DFT results

Within PBEsol, rhombohedral BiFeO3 (space group R3c) (-1% biaxial strain in the (0001) plane) is found to have a largest local magnetic moment (spin contribution) of 3.502 Bohr magnetons, a strain energy of 2.361 meV atom⁻¹ and a direction-averaged in-plane stress σip (positive for tension) of -3.151 GPa. As measured, BiFeO3 (R3c) has an ordered moment of 3.9 μB (for Fe, give or take 0.2, including the spin that spreads onto neighbouring oxygen, at 5 K, by inelastic neutron scattering, on a single crystal). Within HSEsol, NiWO4 (space group P2/c) (remark: not the ground state) is found to have a largest local magnetic moment (spin contribution) of 1.736 Bohr magnetons. As measured, NiWO4 (P2/c) has an ordered moment of 2.25 μB (single crystal, for Ni, single-crystal neutron diffraction). Within HSE06, CuC2N2S2 (space group C2/m) is found to have a largest local magnetic moment (spin contribution) of 0.672 Bohr magnetons. As measured, CuC2N2S2 (triclinic chain structure, P-1) has an ordered moment of 0.3 μB (for Cu, 1.4 K, powder neutron diffraction). Within WC, Fr2MnCl6 (space group Fm-3m) is found to have a largest local magnetic moment (spin contribution) of 2.800 Bohr magnetons. GdSeF (space group P4/nmm) (on the lattice of GdSF) was studied in r2SCAN+SOC, where its largest local magnetic moment (spin contribution) equals 6.737 Bohr magnetons and its maximum absolute local orbital moment equals 0.001 Bohr magnetons. Within HSE06, rhombohedral Cd5Mn3Se4Te4 (space group R3m, no. 160) (constrained to the Cd5Zn3Se4Te4 lattice) is found to have a largest local magnetic moment (spin contribution) of 4.590 Bohr magnetons. FrFeF6 (space group R-3m) (on the lattice of FrRuF6) was studied in r2SCAN+rVV10, where its largest local magnetic moment (spin contribution) equals 2.413 Bohr magnetons. trigonal MnSeF (space group P3m1, no. 156) ([11-20]–[1-100] shear strain: +1.5%) was studied in HSEsol, where its largest local magnetic moment (spin contribution) equals 4.154 Bohr magnetons. MgMnCr4Se8 (space group F-43m) was studied in mBEEF, where its largest local magnetic moment (spin contribution) equals 4.386 Bohr magnetons. Within HSE06, rhombohedral GdGa3O6 (space group R3, no. 146) (+2.4% [0001] uniaxial strain) is found to have a largest local magnetic moment (spin contribution) of 6.912 Bohr magnetons, a strain energy of 4.099 meV atom⁻¹ and an applied uniaxial stress (σ > 0 for tension) of 5.088 GPa. GdAsO4 (space group I41/amd) was studied in SOGGA11, where its largest local magnetic moment (spin contribution) equals 6.783 Bohr magnetons. Within LDA, tetragonal Rb2MoOBr5 (space group I4mm, no. 107) is found to have a largest local magnetic moment (spin contribution) of 0.762 Bohr magnetons. Within TM, Fe3Cd (space group Cmmm) (remark: doubtful: a reported test of magnetic order or of stability may not show what is said of it) is found to have a largest local magnetic moment (spin contribution) of 2.575 Bohr magnetons. cubic BaSrCrTaO6 (space group F-43m, no. 216) (at p = 8 GPa) was studied in PBEsol (remark: not the ground state), where its largest local magnetic moment (spin contribution) equals 2.340 Bohr magnetons. Within PBE0, rhombohedral MoCl3 (space group R-3c, no. 167) (remark: not the ground state) is found to have a largest local magnetic moment (spin contribution) of 2.345 Bohr magnetons. rhombohedral VFeF6 (space group R-3, no. 148) ((0001) biaxial strain, ε∥ = +2%, ε⊥ = 0) was studied in r2SCAN, where its largest local magnetic moment (spin contribution) equals 4.099 Bohr magnetons.